We ran PBEsol+DMFT on Cr2CoB2 (space group P4/mbm) and found that its calculated band gap is 0.00 eV.
When SrCaZnAs₂ (space group Cmc2₁) is calculated with r²SCAN+D4, the mean electron effective mass is 0.31 electron masses.
When Ni at the Li position (site 1 of 3) in Li₅ReO₆ (space group C2/m) (1 in 20) is calculated with GW (G₀W₀@r²SCAN) (remark: doubtful: a single step from semilocal orbitals may not be sound here), the calculated widest gap near the Fermi level is 0.865 eV and the calculated gap between filled and empty levels is 0.865 eV.
When a neutral Bi vacancy (9-fold site) in Ba₇Bi₃O₂ (space group I4/mmm) (24-atom cell) is calculated with GGA-PBEsol, the density of states within about 0.4 eV of the Fermi level is 0.626 states/eV per atom.
When a neutral Sr vacancy (12-fold site) in Sr₆ZnIn (space group C2/m) (32-atom cell) is calculated with HSE (remark: doubtful: the average over energy may be far from the value at the Fermi level itself, and can even change the other way), the density of states within about 0.4 eV of the Fermi level is 0.768 states/eV per atom.
We ran PET-OMat-S (machine-learned potential) on Ta₂Mo₃ (space group R3̄m) and found that its formation energy is -0.16 eV per atom.
We ran r²SCAN on Ge at the O position (site 2 of 2) in ramsdellite titanium dioxide (1 in 16) and found that its lattice constant a is 9.269 Å, its lattice constant b is 2.978 Å, its lattice constant c is 5.194 Å, its mean distance from the doped site to its 3 nearest neighbours is 2.306 Å and its change in volume per atom is 5.218 %.
When MnCo₂Sn (space group P4/mmm) is calculated with GGA-PBEsol, the formation energy is -0.03 eV per atom. When MnCo2Sn (Fm-3m) is measured, the formation enthalpy is -62.41 kJ/mol (powder, 298 K, high-temperature direct synthesis calorimetry).